Ta2O5 (Pbam, No. 55), [100] axis strained uniaxially by +2% | mBJ | theoretical E_g^dir 4.274 eV [lab value: unstrained Ta2O5 (Amm2): band gap = 4.0 eV (powder, diffuse reflectance)]
CsRbV2N4 (F-43m, No. 216) | PET-OMat-S (machine-learned potential) | volume 18.3 Å3/atom
Ta6VRu (I4/mmm, No. 139) | PBEsol | density of electronic states g(E) within roughly 0.2 eV on either side of the Fermi level 0.934 states/eV per atom
HfTiVS6 (P3m1, No. 156) | r2SCAN+D3(BJ) | volume 19.6 Å3/atom